Formula & Symmetry & Case & Method & Mean atomic volume [A^3/atom] & measured \\
\hline
tetragonal CaCl2 & - & - & r²SCAN & 29 & CaCl2 (Pnnm): volume = 28.09 Å³/atom (diffraction) \\
Sr2ZrTiO6 & Fm-3m & - & SevenNet-0 (machine-learned potential) & 13 & - \\
cubic GaAs & - & biaxially strained by +0.75% in the (110) plane & DFT-LDA & 22 & unstrained GaAs (F-43m): volume = 22.59 Å³/atom (diffraction) \\
HfZr2Ge2O10 & R-3m, no. 166 & - & MACE-MPA-0 (machine-learned potential) & 10 & - \\